DFT results

compound  symmetry  method  result  experiment
jeppeite (potassium hexatitanate)  -  r²SCAN+D4  lattice constant a 15.577 Å; lattice constant b 3.779 Å; lattice constant c 9.122 Å; cell angle β 99.75 degrees  -
C15 NbCr₂  -  MS2  lattice constant a 6.897 Å  a = 6.991 Å (C15)
monoclinic lithium zirconium oxide  -  r²SCAN+rVV10  lattice constant a 5.323 Å; lattice constant b 9.024 Å; lattice constant c 5.366 Å; cell angle β 111.51 degrees  a = 5.427, b = 9.031, c = 5.423 Å (powder X-ray diffraction, on the paper's own axes)
zinc gallium oxide spinel  -  HSE06+D3  lattice constant a 8.281 Å  a = 8.34 Å (H1_1 (spinel type), diffraction)
CsGeI3  R3m  r²SCAN+rVV10  lattice constant a 8.322 Å; lattice constant c 10.510 Å  a = 8.358, c = 10.61 Å (293 K, diffraction)
tetragonal Cr₅Si₃  -  DFT (PBE)  lattice constant a 9.072 Å; lattice constant c 4.581 Å  a = 9.19 Å (tI32)
BaMn₂Sb₂  I4/mmm  r²SCAN0  lattice constant a 4.478 Å; lattice constant c 14.619 Å  a = 4.397, c = 14.33 Å (tetragonal ThCr2Si2-type, single crystal, 300 K, single-crystal XRD)
ytterbium dichloride (YbCl₂)  Pbca  revTPSS  lattice constant a 6.626 Å; lattice constant b 12.931 Å; lattice constant c 6.906 Å  a = 6.7, b = 13.18, c = 6.96 Å (diffraction, on the paper's own axes)
Sc₅Pb₃  P6₃/mcm  rev-vdW-DF2  lattice constant a 8.494 Å; lattice constant c 6.135 Å  a = 8.467, c = 6.158 Å (diffraction)
Hg7InS6Cl5  P-1  rVV10  lattice constant a 7.536 Å; lattice constant b 10.485 Å; lattice constant c 13.944 Å; cell angle α 108.75 degrees; cell angle β 104.90 degrees; cell angle γ 93.75 degrees  -
disodium trititanate (Na₂Ti₃O₇)  P2₁/m  revPBE+D3  lattice constant a 8.529 Å; lattice constant b 3.798 Å; lattice constant c 9.118 Å; cell angle β 101.80 degrees  -
Cr₅B₃  I4/mcm  PBE0  lattice constant a 5.429 Å; lattice constant c 10.078 Å  a = 5.48 Å (D8_l (Cr5B3 type))